DFT results

WBaN₃(010) surface (C2/m, no. 12), 3.9 Å film | r2SCAN+D3(BJ)+SOC (remark: doubtful: it includes the strain energy of another functional's geometry) | surface energy: 0.89 J/m2
BaCa3Au2O4Cl2 (Pm) | PBEsol | longitudinal speed of sound in a polycrystal: 3.870 km/s | transverse speed of sound in a polycrystal: 1.895 km/s | elastic Debye temperature: 233.5 K
B19 AuTi | optPBE-vdW | density of states within about 0.4 eV of the Fermi level: 0.990 states/eV per atom | spin polarisation near the Fermi level: 14.59 % | largest spin moment on one atom: 0.719 μB [experiment: ordered moment = 0.15 μB (for Ti, at 2 K, by neutron diffraction, on a polycrystal)]
Ta2CrCo3 (R-3m), Mn substituting for Co, 1 in 12 | r2SCAN | density of states within about 0.4 eV of the Fermi level: 1.125 states/eV per atom
Al₂Ga₃InN₃AsP₂ (P1, no. 1) | r2SCAN | formation energy: -0.35 eV/atom
HfRh3B (Pm-3m), Sc substituting for Hf, 1 in 7 | r2SCAN | substitution energy: -0.26 eV
Ga₂Ni₂Ca(100) surface (P4/nmm, no. 129), 4.1 Å film | r2SCAN (remark: doubtful) | density of states within about 0.2 eV of the Fermi level: 0.381 states/eV per atom
InGa5Al2N8 (P-4m2) | r2SCAN | theoretical widest gap near the Fermi level: 2.276 eV | theoretical gap between filled and empty levels: 2.276 eV
Nb2V3Al (R-3m), W substituting for V, 1 in 12 | HSE06 | substitution energy: 0.03 eV
CrAg₂Br₆ (R3̄, no. 148) | r2SCAN (remark: doubtful: the smearing may have much effect on the result) | magnetic moment: 0.21 μB/atom
LN-type zinc metastannate | MACE-MPA-0 (machine-learned potential) | volume: 11.7 Å³/atom
ordered Hf₀.₇₅Ti₀.₂₅P, (112̄0)-oriented slab, about 7 Å thick, with Sb for the outermost P | HSE06 | theoretical band gap: 0.00 eV